Calculated properties

Q: What does DFT (PBEsol) give for Mg5Zn3Se8 (space group R3m)?
A: The volume is 20 Å³ per atom.

Task: estimate the DFT (PBE) result for Y2RuAlO6 (space group Fm-3m) (at 20 GPa).
Answer: volume 10 Å³ per atom

Q: What does PET-OMAD-S (machine-learned potential) give for WMoN2 (space group Pmm2) (+2% biaxial strain in the (001) plane)?
A: The volume is 10 Å³ per atom.

Q: What does GFN1-xTB (tight binding) give for AlB3N2P2 (space group P3m1)?
A: The volume is 11 Å³ per atom.

Q: What does DFT (PBE) give for Cs2LaTa2O8 (space group P4/mmm) (uniaxial strain ε = -0.8% along [100])?
A: The volume is 18 Å³ per atom.

In the lab, unstrained Ta2O5 (Pmmm) shows a volume of 12.73 Å³/atom (diffraction).
Task: estimate the DFT (PBE) result for Ta2O5 (space group C2/m) (under biaxial strain of +1% in the (100) plane).
Answer: volume 19 Å³ per atom

Measurements on unstrained YbSe (Fm-3m) find a volume of 22.67 Å³/atom (diffraction).
Task: estimate the DFT (PBEsol) result for rock-salt YbSe (space group Fm-3m) (+3% biaxial strain in the (001) plane) (remark: doubtful).
Answer: volume 26 Å³ per atom

Task: estimate the PET-OMat-S (machine-learned potential) result for Ni2ScIn (space group Fm-3m).
Answer: volume 15 Å³ per atom